Calculated properties

According to r²SCAN, Nb2CrMn (space group Fm-3m) has a unit-cell parameter a of 6.131 angstrom. In experiments on TaP (I41md), a = 3.32, c = 11.34 Å (body-centred tetragonal, non-centrosymmetric, single crystal, 300 K, x-ray diffraction). At the r²SCAN level, TaP (tantalum phosphide) (space group I41md) shows a unit-cell parameter a of 3.322 angstrom and a unit-cell parameter c of 11.42 angstrom. According to r2SCAN+D3(BJ), Ta substituting for Nb (site 1 of 2) in Nb2WMoS8 (space group Pm) (1 in 4) has a unit-cell parameter a of 5.651 angstrom, a unit cell dimension b of 3.258 angstrom, a unit-cell parameter c of 12.19 angstrom, a mean dopant–neighbour distance over the 6 closest atoms of 2.447 angstrom and a ΔV_atom/V_atom of 0.082 %. Measurements on ZrS3 (P21/m) find a = 5.111, b = 3.618, c = 8.973 Å (powder XRD at room temperature, on the paper's own axes). At the r2SCAN+rVV10 level, ZrS3 (zirconium trisulfide) (space group P21/m) shows a unit-cell parameter a of 5.146 angstrom, a unit cell dimension b of 3.638 angstrom, a unit-cell parameter c of 9.015 angstrom and a conventional-cell β of 97.37 deg.